Computed values

* zinc-blende boron phosphide: AM05 shear modulus (Hill average) 158.0 GPa, Young's modulus (Hill average) 359.2 GPa, elastic constant C11 333.2 GPa, elastic constant C12 80.36 GPa, elastic constant C44 183.5 GPa [experiment: shear modulus = 136 GPa, Young's modulus = 362 GPa (polycrystal, nanoindentation), C11 = 354 GPa (single crystal, picosecond interferometry at room temperature), C12 = 100 GPa (293 K), C44 = 160 GPa (zincblende, 298 K, Brillouin scattering)]
* SnHfS2Se2 in C2: PBEsol electron effective mass 0.60 m_e
* EuCa4Zn5Ge5 in P3m1: PBE+U magnetic moment 0.48 μB/atom
* antifluorite sodium selenide in Fm-3m, +2% biaxial (110) strain at constant perpendicular cell length: PBEsol static dielectric constant 7.6
* HfTi2W3N6 in P3m1: PET-OMat-S (machine-learned potential) lowest optical phonon at the zone centre (negative if imaginary) 65.49 cm⁻¹
* dititanium carbide in Fd-3m, +1.5% (001) biaxial strain: GFN1-xTB (tight binding) energy relative to the unstrained cell 5.382 meV/atom, mean in-plane stress, positive in tension 4.040 GPa
* MgPbSSe in P4/mmm: r2SCAN volume 24.4 Å³/atom
* boron nitride in Fmm2, +1.5% (010) biaxial strain: GFN1-xTB (tight binding) theoretical smallest direct gap 3.740 eV [experiment: BN (hexagonal (h-BN), P63/mmc): smallest direct gap = 6.45 eV (film, doped, 300 K, photocurrent excitation spectroscopy)]